Task: estimate the rev-vdW-DF2 result for GeBi2Sb2Te7 (P3m1).
Answer: cell length a 4.346 angstrom, c-axis length 23.83 angstrom, mass density 6.932 g cm⁻³, mean nearest-neighbor separation 3.055 angstrom, shortest Ge nearest-neighbour distance 3.008 angstrom and maximum distance from Ge to its first-shell neighbors 3.017 angstrom

Q: What does MS2 give for Pb2SeTe (Pm) (+3% biaxial strain in the (010) plane)?
A: The average electron effective mass is 0.23 m_0.

Task: estimate the LDA result for HfZrNi₂Si₄ (Pm, no. 6) ((001) plane strained biaxially by +1.5%).
Answer: cell length a 5.199 angstrom, b-axis length 3.873 angstrom, c-axis length 5.501 angstrom, mass density 7.486 g cm⁻³, mean nearest-neighbor separation 2.437 angstrom and shortest Ni nearest-neighbour distance 2.335 angstrom

Task: estimate the PET-OMat-S+D3(BJ) (machine-learned potential) result for Sc2InAl2N5 (R-3m) (+3% shear strain between [11-20] and [1-100]).
Answer: strain energy 4.313 meV atom⁻¹ and τ_shear 4.466 GPa

Task: estimate the WC result for Ag2Cd (I4/mmm) (+1.5% biaxial strain in the (001) plane).
Answer: calculated E_gap 0.00 eV

Q: What does PBEsol+D3(BJ) give for Al₂Se₂ClBr (Pmm2, no. 25) ((001) plane strained biaxially by +2.4%)?
A: The calculated Eg^dir is 1.424 eV.

Task: estimate the rigid-ion Morse (force field) result for Ca₂ZrTiO₆ (P4/mmm, no. 123) (at a pressure of 9 GPa).
Answer: volume 12.3 Å3/atom

Task: estimate the GGA-PBEsol result for Ga4SbAs2P (P-42m) (remark: doubtful: the gap is so narrow that the bands may be crossed or inverted).
Answer: calculated Eg^dir 0.116 eV

Q: What does MACE-MPA-0 (machine-learned potential) give for MoWO5 (I4mm) (remark: without LO-TO splitting)?
A: The top zone-centre optical mode is 908 cm^-1.

Task: estimate the GGA-PBEsol result for Ti₃Mo₃Co₇ (R3m, no. 160) ((11-20) plane strained biaxially by +1.5%).
Answer: volume 12.5 Å3/atom

Task: estimate the GGA-PBEsol result for Mg3S2Se (Immm).
Answer: mass density 3.267 g cm⁻³, mean nearest-neighbor separation 2.593 angstrom, cell length a 3.722 angstrom, b-axis length 5.276 angstrom, c-axis length 11.18 angstrom and mean distance between the magnesium site and the 6 closest atoms 2.636 angstrom

Task: estimate the GGA-PBEsol result for Al₃AgSn (Cm, no. 8).
Answer: density of states N(E) averaged over approximately EF ± 0.2 eV 0.395 states/eV per atom

Task: estimate the rev-vdW-DF2 result for PbCr₂SiO₆ (P4mm, no. 99).
Answer: magnetization M 0.40 μB/atom

Q: What does GGA-PBEsol give for MgZn₂O₃ (Cmc2₁, no. 36)?
A: The cell length a is 3.259 angstrom, the b-axis length is 16.82 angstrom, the c-axis length is 5.193 angstrom, the mass density is 4.739 g cm⁻³ and the mean nearest-neighbor separation is 1.970 angstrom.

Task: estimate the GGA-PBE result for Rb5Ag3 (P3m1).
Answer: formation energy 0.09 eV atom⁻¹

Task: estimate the PET-OMat-S+D3(BJ) (machine-learned potential) result for SnSSe (C2/m, no. 12) (under uniaxial strain of -1% in the [010] direction).
Answer: volume 24.2 Å3/atom

Q: What does r²SCAN give for Nb₂TiRe (P2/m, no. 10) (remark: doubtful: it includes the strain energy of another functional's geometry)?
A: The formation energy is -0.18 eV atom⁻¹.

Q: What does GGA-PBE give for MnSbTe₃ (C2/m, no. 12)?
A: The magnetization M is 0.00 μB/atom.

Q: What does HSE06@PBE give for In₅Ga₃Se₈ (P3m1, no. 156)?
A: The calculated E_gap is 1.02 eV.

Task: estimate the GFN1-xTB (tight binding) result for zinc-blende carborundum.
Answer: total-energy difference E − E_P3m1 -18.95 meV atom⁻¹

Experimentally, MoCoB (Pnma) has a = 5.741, b = 3.232, c = 6.634 Å (diffraction, on the paper's own axes).
Q: What does GGA-PBE give for MoCoB (Pnma)?
A: The cell length a is 5.739 angstrom, the b-axis length is 3.239 angstrom, the c-axis length is 6.606 angstrom, the mass density is 8.960 g cm⁻³, the mean nearest-neighbor separation is 2.179 angstrom and the shortest B nearest-neighbour distance is 2.077 angstrom.

Task: estimate the LDA result for an isolated sheet of CdGeSe₂ (remark: doubtful).
Answer: E_vac − E_VBM 6.00 eV

Task: estimate the GGA-PBE result for Ti₄CrC₅ (R-3m, no. 166) ((0001) plane strained biaxially by -1%).
Answer: magnetization M 0.02 μB/atom

Q: What does MACE-MPA-0 (machine-learned potential) give for B2 AuZn (Pm-3m, no. 221) (+1.5% shear, axes [001] and [110])?
A: The strain energy is 0.467 meV atom⁻¹ and the τ_shear is 0.618 GPa.

Q: What does GW (G0W0@PBE) give for ScInN₂ (P4/mmm, no. 123) (under uniaxial strain of -1% in the [110] direction)?
A: The calculated Eg^dir is 1.266 eV.

Q: What does PBE+U give for Gd₂AuGa₆Si₄ (R-3m, no. 166)?
A: The volume is 20.6 Å3/atom.

Q: What does PET-OMat-S (machine-learned potential) give for ZrPdGe₂ (Pmc2₁, no. 26) (remark: without LO-TO splitting)?
A: The top zone-centre optical mode is 229 cm^-1.

Task: estimate the GGA-PBE result for WV₃Se₆Te₂ (P3m1, no. 156).
Answer: density of states N(E) averaged over approximately EF ± 0.4 eV 0.365 states/eV per atom, spin polarization near EF -24.54 % and maximum site-projected spin moment 1.300 Bohr magnetons

Q: What does GGA-PBEsol give for copper dialuminide (I4/mmm, no. 139) (at the lattice parameters of RuAl₂)?
A: The mean nearest-neighbor separation is 2.577 angstrom and the mean distance between the copper site and the 14 closest atoms is 2.776 angstrom.

Task: estimate the PET-MAD-S 1.6 (machine-learned potential) result for Ga₂Al₄N₃Sb₃ (P3m1, no. 156) (remark: doubtful: it includes the strain energy of another functional's geometry).
Answer: formation energy -0.39 eV atom⁻¹

Task: estimate the GGA-PBE result for Hf3Zr2TiN6 (C2/m) (+3.6% uniaxial strain along [001], other dimensions held).
Answer: density of states N(E) averaged over approximately EF ± 0.4 eV 0.332 states/eV per atom

Q: What does PBE0@PBE give for Cs₂FI (R-3m, no. 166)?
A: The calculated E_gap is 5.29 eV.